Computed values

| Formula | Symmetry | Case | expt. | Method | Remark | Highest-frequency Γ mode without LO–TO splitting [cm^-1] |
|---|---|---|---|---|---|---|
| Ga₂SeS | P3m1, trigonal | uniaxially strained by +1.5% along [11̄00] | unstrained GaSe0.5S0.5 (alloy, layered hexagonal, P63/mmc): highest zone-centre phonon = 340 cm⁻¹ (Raman spectroscopy) | rVV10 | without LO-TO splitting | 315 |
| double perovskite WCa₃O₆ | - | -1.2% (100) biaxial strain | unstrained WCa3O6 (P21/c): highest zone-centre phonon = 810 cm⁻¹ (polycrystal, Raman) | PET-OMat-S (machine-learned potential) | without LO-TO splitting | 780 |
| CuIrAg | P4/nmm, tetragonal | - | - | PET-OMat-S (machine-learned potential) | without LO-TO splitting | 235 |
| Sc2YAlN4 | P3m1 | - | - | r2SCAN | without LO-TO splitting | 701 |
| InHCl₂ | R3̄m, rhombohedral | - | - | LDA | without LO-TO splitting | 949 |
| Hg₄PbSeTe₄ | R3m, rhombohedral | at the lattice parameters of CdHg₄SeTe₄ | - | PET-OMAD-S (machine-learned potential) | without LO-TO splitting | 156 |
| TaS₂ | R3̄m, rhombohedral | -2.4% (0001) biaxial strain | unstrained TaS2 (2H, P63/mmc): highest zone-centre phonon = 404 cm⁻¹ (single crystal, 300 K, Raman spectroscopy) | r²SCAN+D3(BJ) | without LO-TO splitting | 391 |
| WMoAgCs₃O₈ | P3m1, trigonal | at the lattice parameters of Cs₃NaMoWO₈ | - | r2SCAN | without LO-TO splitting | 936 |
| Zn₄CdSeTe₄ | R3m, rhombohedral | +2.4% biaxial strain in (101̄0), no Poisson relaxation | - | r2SCAN | without LO-TO splitting | 206 |
| Zr₂SiAsTe₂ | P4̄m2, tetragonal | at the lattice parameters of Zr₂GeAsTe₂ | - | rVV10 | without LO-TO splitting | 299 |
| ThLi₂K₂O₄ | C2/m, monoclinic | - | - | PBEsol | without LO-TO splitting | 562 |
| Mo₃Nb₅ | P4/mmm, tetragonal | +2% biaxial strain in (100), no Poisson relaxation | - | PBEsol | without LO-TO splitting | 237 |
| ZnHgCdSe₃ | Cm, monoclinic | - | - | PET-OMat-S (machine-learned potential) | without LO-TO splitting | 196 |
| ZnTiF6 | Fm-3m | - | - | PBEsol | without LO-TO splitting | 670 |
| powellite (MoCaO₄) | - | +1% (110) biaxial strain | unstrained MoCaO4 (I41/a): highest zone-centre phonon = 877 cm⁻¹ (Raman spectroscopy) | HSE06 | without LO-TO splitting | 924 |
| VSnGe₂ | Pmc2₁, orthorhombic | - | - | HSE06 | without LO-TO splitting | 316 |
| AgSbS | Pnma, orthorhombic | - | - | PET-OMat-S (machine-learned potential) | without LO-TO splitting | 328 |
| TlCdN₃O₆ | R3, rhombohedral | - | - | PBEsol | without LO-TO splitting | 1341 |
| GaZn₂AgTe₄ | I4̄2m, tetragonal | - | - | PBEsol | without LO-TO splitting | 205 |
| cubic BAs | F-43m | +1.5% uniaxial strain along [001] | unstrained BAs (zinc blende, F-43m): highest zone-centre phonon = 698 cm⁻¹ (single crystal, 294 K, Raman spectroscopy) | LDA | without LO-TO splitting | 698 |
| hcp Ti | - | -2.4% (101̄0) biaxial strain | - | r2SCAN | without LO-TO splitting | 206 |
| PdMo₈ | I4/mmm, tetragonal | at the lattice parameters of Nb₈Pd | - | MACE-MPA-0 (machine-learned potential) | without LO-TO splitting | 168 |
| FeW₂B₂ | Immm, orthorhombic | - | - | PBEsol | without LO-TO splitting | 664 |
| ZrSrF₆ | Fm3̄m, cubic | - | - | PET-MAD-S 1.6 (machine-learned potential) | without LO-TO splitting | 614 |